[OFR2] AuPbSb in F-43m: atomic volume = 26.7 Å3/atom
[DFT (PBEsol)] ordered Cd0.5Zn0.5Se0.75Te0.25 in C2: atomic volume = 26.5 Å3/atom
[vdW-DF3-opt2] ordered AlAs0.75Sb0.25 in I212121: atomic volume = 24.7 Å3/atom
[DFT (r2SCAN)] ordered Mg0.5Zn0.5Se in Cm: atomic volume = 24.5 Å3/atom
[MEAM (force field)] Co2FeMnNi4 in Pmm2: atomic volume = 11.3 Å3/atom
[DFT (r2SCAN)] ScB12 in Fm-3m: atomic volume = 7.8 Å3/atom [expt.: volume 7.80 Å³/atom (diffraction)]
[DFT (PBEsol)] GaAl2B2Sb5 in R3m, at 2 GPa: atomic volume = 23.7 Å3/atom
[GAM] Au2NiSn in P4/mmm: atomic volume = 17.6 Å3/atom
[DFT (r2SCAN)] LaPt3 in Pm-3m: atomic volume = 18.7 Å3/atom [expt.: volume 16.91 Å³/atom (diffraction)]
[r2SCAN+D3(BJ)] C14H20CuF12N2O2 in P2/c: atomic volume = 9.5 Å3/atom [expt.: volume 10.31 Å³/atom (295 K, diffraction)]
[MACE-MPA-0 (machine-learned potential)] Co2U in Fd-3m: atomic volume = 13.9 Å3/atom [expt.: volume 14.16 Å³/atom (diffraction)]
[PET-OMat-S (machine-learned potential)] Au2CuSn in Fm-3m, at 2 GPa: atomic volume = 17.9 Å3/atom
[DFT (LDA)] Co2NiSn in P4/mmm: atomic volume = 12.0 Å3/atom
[MACE-MPA-0+D3(BJ) (machine-learned potential)] O4Pb3 in Pbam, (001)-plane biaxial strain: +1%: atomic volume = 17.4 Å3/atom [expt.: unstrained O4Pb3 (P42/mbc): volume 18.20 Å³/atom (293 K, diffraction)]
[DFT (PBEsol)] CoCrLi2O4 in C2/m: atomic volume = 8.2 Å3/atom
[DFT (r2SCAN)] Cs2NiIClBr2 in Pm: atomic volume = 42.2 Å3/atom